DFT results

Task: estimate the HSE06 result for MgS$_{4}$SiTl$_{2}$ [I-42m].
Answer: theoretical E$_{g}$^dir 1.585 eV and hole effective mass (harmonic mean over directions) 0.672 m0

Task: estimate the r²SCANh result for PbBiVO5 [P-1] (at 10 GPa).
Answer: theoretical E$_{g}$^dir 3.748 eV

Task: estimate the r²SCAN+rVV10 result for the cadmium zinc sulfide CdZn$_{6}$S$_{7}$ [R3m] (sheared by +1.8% between the [11-20] and [0001] axes).
Answer: theoretical E$_{g}$^dir 2.053 eV

Task: estimate the r²SCAN+D3(BJ)-ATM result for RbKInF5 [Pmmm].
Answer: theoretical E$_{g}$^dir 5.641 eV

Q: What does r²SCAN+D3(BJ)-ATM give for BaBi2O4 [C2/m] (-1.2% biaxial strain in the (100) plane)?
A: The theoretical E$_{g}$^dir is 3.177 eV.

Task: estimate the DD-r²SCANH result for Cd$_{2}$SSe$_{4}$TeZn$_{4}$ [P1] (using the Mg$_{2}$Zn$_{4}$Se$_{4}$STe cell parameters).
Answer: theoretical E$_{g}$^dir 2.688 eV

Q: What does vdW-DF2 give for ZnGa4P4S [R3m] (+1% biaxial strain in the (11-20) plane)?
A: The theoretical E$_{g}$^dir is 0.599 eV.

Task: estimate the HSE06 result for Al$_{7}$As$_{2}$P$_{3}$Sb$_{2}$ [R3m].
Answer: theoretical E$_{g}$^dir 1.278 eV

Task: estimate the SCAN+rVV10 result for YScIn2N4 [R-3m].
Answer: theoretical E$_{g}$^dir 2.347 eV

Q: What does r²SCAN give for Rb2KRhF6 [Fm-3m]?
A: The theoretical E$_{g}$^dir is 2.773 eV.

Q: What does M08-SO give for tungsten dichloride dioxide [Pmc2$_{1}$]?
A: The theoretical E$_{g}$^dir is 6.038 eV.
Experiment gives WO2Cl2 (Cc) a band gap of 2.8 eV (UV-vis diffuse reflectance).

Q: What does HSEsol give for Ga3AlSb4 [Amm2] (+1.2% uniaxial strain along [001])?
A: The theoretical E$_{g}$^dir is 0.954 eV, the energy difference ΔE with respect to the unstrained lattice is 0.851 meV per atom and the uniaxial stress σ (positive in tension) is 0.812 GPa.

Q: What does HSE06 give for CaSn2S3 [P-3m1] (on the lattice of CaSn2Se3)?
A: The theoretical E$_{g}$^dir is 1.186 eV.

Q: What does HSE06 give for CaLaNO [R3m]?
A: The theoretical E$_{g}$^dir is 2.900 eV.

Q: What does HSE06 give for antiperovskite Ca$_{3}$OSn?
A: The theoretical E$_{g}$^dir is 0.392 eV.

Task: estimate the TASK result for Ag2O3 [Fdd2].
Answer: theoretical E$_{g}$^dir 1.020 eV

Q: What does HSE12 give for Sc$_{2}$Se$_{2}$Te [Immm] (under biaxial strain of +1.5% in the (100) plane, other dimensions fixed)?
A: The theoretical E$_{g}$^dir is 2.456 eV.

Task: estimate the sX-LDA result for Zn4SSe3 [I-42m] (+2% uniaxial strain along [001]).
Answer: theoretical E$_{g}$^dir 2.392 eV

Task: estimate the HSE12s result for the barium calcium bismuth oxide Ba$_{3}$Ca$_{2}$Bi$_{2}$O$_{2}$ [P-4m2].
Answer: theoretical E$_{g}$^dir 0.837 eV and hole effective mass (harmonic mean over directions) 0.204 m0

Q: What does HSE06 give for the barium zinc fluoride Ba$_{2}$ZnF$_{6}$ [P-3m1] (+1.5% axial strain in the [0001] direction)?
A: The theoretical E$_{g}$^dir is 8.299 eV.

Task: estimate the vdW-DF-C09 result for the barium tin sulfide BaSnS$_{3}$ [R-3c].
Answer: theoretical E$_{g}$^dir 0.223 eV

Q: What does LDA give for RbCdYBr6 [P312]?
A: The theoretical E$_{g}$^dir is 3.096 eV.

Q: What does HSE06@PBE give for As$_{2}$O$_{6}$Pb [P-31m]?
A: The theoretical E$_{g}$^dir is 3.806 eV.

Task: estimate the DD-r²SCANH result for aluminum niobate [Cmmm].
Answer: theoretical E$_{g}$^dir 3.648 eV

Q: What does HISS give for In3GaAsPSb2 [Cm]?
A: The theoretical E$_{g}$^dir is 0.527 eV.

Q: What does PBEsol give for Mg3S2Se [Immm]?
A: The theoretical E$_{g}$^dir is 2.243 eV.

Task: estimate the HISS result for the magnesium zirconium titanium oxide MgZrTiO$_{5}$ [Cmc2$_{1}$].
Answer: theoretical E$_{g}$^dir 5.919 eV

Task: estimate the PBEsol result for Cu2CdSiSe2Te2 [Fmm2].
Answer: theoretical E$_{g}$^dir 0.192 eV

Q: What does B3LYP give for BeCd2HgS4 [No. 160] (on the lattice of BeHgZn2S4)?
A: The theoretical E$_{g}$^dir is 2.320 eV.

Q: What does PBEsol give for Be$_{4}$CdS$_{2}$Se$_{3}$ [R3m]?
A: The theoretical E$_{g}$^dir is 2.246 eV.

Q: What does r²SCAN give for ordered Mg$_{0.25}$Cd$_{0.75}$Se$_{0.75}$Te$_{0.25}$ [P3m1] (using the MgZn$_{3}$Se$_{3}$Te cell parameters)?
A: The theoretical E$_{g}$^dir is 0.985 eV.

Q: What does HSE06 give for cobalt triantimonide skutterudite (external pressure of 0.5 GPa)?
A: The theoretical E$_{g}$^dir is 0.806 eV.
In the lab, CoSb3 (skutterudite, Im-3) shows a band gap of 0.04 eV (p-type, low-temperature quantum oscillations, Shubnikov-de Haas).